Calculated properties

## NiSc in Pm3̄m, No. 221
vdW-DF2 results
volume: 16.7 A^3/atom
experiment: volume 15.94 Å³/atom (diffraction)

## CuFePd₂ in P4/mmm, No. 123, +0.75% uniaxial strain parallel to [001]
rev-vdW-DF2 results
volume: 13.5 A^3/atom

## Mg5SSe4 in I4/mmm, -1.5% biaxial strain in the (001) plane
BLYP results
volume: 20.9 A^3/atom

## NbNi₃ in Pm3̄m, No. 221
hybrid DFT (HSE06) results
volume: 12.1 A^3/atom
experiment: NbNi3 (Pmmn): volume 12.44 Å³/atom (diffraction)

## ordered PbSe₀.₇₅S₀.₂₅ in Pm3̄m, No. 221
DFT (LDA) results
volume: 26.9 A^3/atom

## AlMn in Pm3̄m, No. 221, ε_biax = +1.6% in the (110) plane
DFT (r2SCAN) results
volume: 14.4 A^3/atom

## GaGeV₄ in P4/mmm, No. 123
MACE-MPA-0 (machine-learned potential) results
volume: 13.8 A^3/atom

## BaCaMg in I4mm
PET-OMat-S (machine-learned potential) results
volume: 41.8 A^3/atom

## Sr₂Zn in I4/mmm, No. 139
SevenNet-l3i5 (machine-learned potential) results
volume: 39.2 A^3/atom

## TaNb2Os3Rh6 in C2/m
PET-OMAD-S (machine-learned potential) results
volume: 14.3 A^3/atom

## Sr2MgAu in R3m
MS-B86bl results
volume: 38.6 A^3/atom

## Cd₆SSe₂Te₃ in Pm, No. 6
DFT (r2SCAN) results
volume: 31.2 A^3/atom

## BeGeK₂Te₄ in I4̄, No. 82
DFT (LDA) results
volume: 30.9 A^3/atom

## Al₂CdTe₄ in P4̄2m, No. 111
DFT (r2SCAN) results
volume: 32.9 A^3/atom

## O₈PbSe₂Tl₂ in R3̄m, No. 166
TM results
volume: 16.0 A^3/atom

## AgGaSeTe in Cc, No. 9, at 3 gigapascals
PBEsol+D3 results
remark: doubtful: this method may have relaxed the cell to another structure than the given one
volume: 24.7 A^3/atom

## antifluorite Li2Te in Fm-3m, -1% biaxial strain in the (001) plane
rev-vdW-DF2 results
volume: 22.4 A^3/atom
experiment: unstrained Li2Te (Fm-3m): volume 22.93 Å³/atom (diffraction)

## FeRuSiZr in Imm2, No. 44
DFT (r2SCAN) results
volume: 13.9 A^3/atom

## AlGaNP in P3m1, No. 156, -2.25% uniaxial strain parallel to [112̄0]
DFT (LDA) results
volume: 14.7 A^3/atom

## S₃SnZn in R3̄, No. 148
SevenNet-0 (machine-learned potential) results
remark: doubtful: it relaxed to a cell whose proportions differ from the given one's by over 8%
volume: 25.1 A^3/atom

## Cd3HgZn2Te6 in Cm, +3% biaxial strain in the (100) plane
hybrid DFT (HSE06) results
volume: 33.8 A^3/atom

## Bi₆CaPt₅ in R32, No. 155
BEEF-vdW results
volume: 25.9 A^3/atom

## CuMg₂ in P6₃/mmc, No. 194
DFT (r2SCAN) results
volume: 17.4 A^3/atom
experiment: CuMg2 (Fddd): volume 18.22 Å³/atom (diffraction)

## TiAlNb2O8 in C222
MACE-MPA-0 (machine-learned potential) results
volume: 12.3 A^3/atom